At the DFT-LDA level, palmierite-type strontium orthovanadate shows an enthalpy of formation of -3.23 eV per atom.
According to DFT (PBEsol), Hg2SiSe2S2 (P1, triclinic) has an enthalpy of formation of -0.36 eV per atom.
As measured, MoTe2 (P63/mmc) has a band gap of 0.86 eV (2H, 300 K, near-infrared transmission in diamond anvil cell). According to DFT-LDA, 2H-molybdenum(IV) telluride (P6_3/mmc, hexagonal) has a calculated energy band gap of 0.74 eV.
At the r2SCAN meta-GGA level, K2SrOsO6 (Fm-3m) shows a volume of 15.8 Å^3/atom.
At the HSE06 hybrid DFT level, ZnMoN2 (P6_3/mmc, hexagonal) shows a calculated energy band gap of 0.97 eV.
According to r2SCAN meta-GGA, Hf2TaIn (P4/mmm) has a volume of 20.8 Å^3/atom.
At the rVV10 level, ZrSe2 (zirconium(IV) selenide) (R-3m, rhombohedral) shows a volume of 26.8 Å^3/atom.
Experimentally, Li3Sb (Fm-3m) has a smallest direct gap of 3.1 eV (film, optical). At the evGW0@PBEsol level, Li3Sb (trilithium antimonide) (Fm-3m, cubic) (ε_biax = +3% in the (001) plane) shows a calculated minimum direct band gap of 2.984 eV.